How well do first-principles methods describe Ba2CoB6O12 (R-3)?

### Lattice constant a
| source | value | notes |
|---|---|---|
| PBE+U | 7.128 Å | calculated |
| PBEsol | 7.052 Å | calculated |
| measured | 7.072 Å | diffraction structure determination |

### Volume
| source | value | notes |
|---|---|---|
| PET-OMat-S (machine-learned potential) | 12 Å³/atom | calculated |
| PBEsol | 11.25 Å³/atom | calculated |
| r²SCAN+U | 11.47 Å³/atom | calculated |
| PBE+U | 11.9 Å³/atom | calculated |
| measured | 11.51 Å³/atom | diffraction |

### Lattice constant c
| source | value | notes |
|---|---|---|
| PBE+U | 17.04 Å | calculated |
| PBEsol | 16.45 Å | calculated |
| measured | 16.738 Å | diffraction structure determination |